| Crystal | Space group | Case | Theory | Remark | Result | measured |
|---|---|---|---|---|---|---|
| tetragonal TiHf2N3 | I4/mmm | - | DFT-PBE | doubtful: it includes the strain energy of another functional's geometry | formation energy per atom -1.71 eV atom⁻¹ | - |
| orthorhombic VHfSi4 | Amm2 | - | DFT-PBE | - | formation energy per atom -0.39 eV atom⁻¹ | - |
| orthorhombic Ca6As2Cl3Br3 | Pmmm | -4.5% (001) biaxial strain | PET-OMat-S+D3(BJ) (machine-learned potential) | - | elastic strain energy 43.47 meV/atom; direction-averaged in-plane stress σ_ip (positive for tension) -6.329 GPa | - |
| PdCo3 | R-3m | -1.5% biaxial strain in the (0001) plane | DFT-PBE | - | strain component in the direction normal to (0001) 1.030 % | - |
| tetragonal Pd2BaPSb | P4mm | -1% (001) biaxial strain | DFT-PBE | - | DOS within ~0.2 eV of E_F 0.423 states/eV per atom; elastic strain energy 1.840 meV/atom; direction-averaged in-plane stress σ_ip (positive for tension) -1.131 GPa | - |
| NaCl-type KBr | - | - | DFT-PBE | - | directionally averaged hole effective mass (harmonic mean) 1.444 m0 | - |
| MnFe2 | Fmmm | -4.5% biaxial strain in the (001) plane, other dimensions held | DFT-r2SCAN | - | DOS within ~0.2 eV of E_F 0.837 states/eV per atom; mean Fermi velocity ⟨v_F⟩ 3.691 10⁵ m/s; DOS spin polarization near E_F 49.14 %; largest local magnetic moment (spin contribution) 2.229 μB | - |
| tetragonal NiCoRu | I4mm | - | DFT (LDA) | doubtful | net magnetization 0.00 μB per atom | - |
| tetragonal ordered Hf0.5Zr0.5N | P4/mmm | -1% uniaxial strain parallel to [100] | rev-vdW-DF2 | without LO-TO splitting | highest-frequency Γ mode without LO–TO splitting 536 cm-1 | - |
| monoclinic AlInYN3 | P2_1 | - | DFT-PBE | - | directionally averaged hole effective mass (harmonic mean) 1.882 m0 | - |
| rhombohedral As2GaAl2N5 | R3m | - | DFT (LDA) | - | DOS within ~0.2 eV of E_F 0.399 states/eV per atom | - |
| trigonal V2SSe2 | P-3m1 | pressurized to 1 GPa | DFT (LDA) | - | largest local magnetic moment (spin contribution) 1.475 μB | - |
| MoIr | R-3m | - | DFT-PBE | - | resistivity–mean free path product in the basal plane 4.867 10⁻¹⁶ Ω m²; ρ_0λ along c 7.150 10⁻¹⁶ Ω m² | - |
| La5Sb3 | P63/mcm | - | DFT-r2SCAN | - | frequency of the lowest Γ-point optical mode (negative values denote imaginary frequencies) 53.66 cm-1 | - |
| HfZrSn2Se8 | C2 | -3% biaxial strain in the (010) plane, other dimensions held | DFT-r2SCAN | - | CBM effective mass 0.55 m0 | - |
| MgZnO2 | P3m1 | P3m1 order with 25% unlike pairs | PBE+D3(BJ) | - | V/N 12.0 Å3/atom | - |
| cubic NbN | Fm-3m | - | DFT-PBE | - | bulk modulus B_0 311 GPa | bulk modulus 348 GPa |
| La2Co2AlAs | P4mm | +1.5% biaxial strain in the (001) plane, other dimensions held | DFT-PBE | - | net magnetization 0.17 μB per atom | - |
| monoclinic ordered W0.75Mo0.25Te2 | Pm | pressurized to 2 GPa | DFT (LDA) | - | DOS within ~0.4 eV of E_F 0.322 states/eV per atom | - |
| orthorhombic AlGa3P3Sb | Pmm2 | - | PET-OMAD-S (machine-learned potential) | - | V/N 22.1 Å3/atom | - |
| Hf2SnGeO8 | Immm | +0.5% biaxial strain in the (100) plane | DFT-PBEsol | - | theoretical energy band gap 1.95 eV | - |
| tetragonal Hf2BiLiO6 | P4/mmm | - | DFT-HSE06 | - | theoretical energy band gap 3.15 eV | - |
| orthorhombic TiHfSn2O6 | Amm2 | - | PW91 | - | CBM effective mass 1.09 m0 | - |
| orthorhombic RuCo2O4 | Imma | +1% uniaxial strain parallel to [010] | DFT-PBE | - | longest Co–X distance (X = first-shell neighbor) 1.963 angstrom; mean transverse strain ε_trans -0.314 % | - |
| hexagonal ordered MoS1.5Se0.5 | P-6m2 | ordered, space group P-6m2, 15% unlike pairs | DFT (LDA) | doubtful: it includes the strain energy of another functional's geometry | formation energy per atom -1.06 eV atom⁻¹ | - |
| trigonal GeSi7C7Sn | P3m1 | -1% uniaxial strain parallel to [0001] | DFT-r2SCAN | - | DOS within ~0.4 eV of E_F 0.119 states/eV per atom | - |
| orthorhombic Sn8CuAu | C222 | +0.5% uniaxial strain parallel to [010] | SevenNet-0 (machine-learned potential) | - | V/N 25.5 Å3/atom | - |
| cubic FeSc2Se4 | Fd-3m | - | PET-OMat-S (machine-learned potential) | without LO-TO splitting | highest-frequency Γ mode without LO–TO splitting 253 cm-1 | - |
| orthorhombic Mo2W2TiHf | Imm2 | cell parameters taken from HfZrW2Mo2 | DFT (LDA) | - | DOS within ~0.2 eV of E_F 0.509 states/eV per atom | - |
| orthorhombic WTi2HfO8 | Imm2 | - | WC | - | net magnetization 0.16 μB per atom | - |
| tetragonal CSi3 | P-4m2 | - | GFN1-xTB (tight binding) | - | V/N 16.0 Å3/atom | - |
| YSc2InN4 | P2/m | - | DFT-r2SCAN | - | shear modulus (VRH average) 127.8 GPa; polycrystalline Young's modulus (Hill) 313.4 GPa; ν_H 0.226; longitudinal sound speed in the polycrystalline material 7.910 km/s; transverse elastic wave velocity in the polycrystal 4.708 km/s | - |